Measurements on unstrained Ge (4-layer polytype, P63/mmc) find a highest zone-centre phonon of 299 cm⁻¹ (powder, Raman). When hexagonal-diamond Ge (+2% [11̄00] uniaxial strain) is calculated with vdW-DF3-opt2 (remark: without LO-TO splitting), the ω_max(Γ) is 283 cm-1.
We ran r²SCAN+D4 on LiSr2AgO4 [P4/mmm] and found that its calculated direct gap E_g,dir is 1.090 eV.
When In₄Si₃GeO₁₄ [P1] is calculated with HSE06, the cell volume per atom is 12.1 Å³/atom.
We ran HSE03+SOC on MoW3 [P2/m] and found that its D(E) averaged from about 0.2 eV below to about 0.2 eV above E_F is 0.360 states/eV per atom and its ⟨v_F⟩ is 7.833 10⁵ m/s.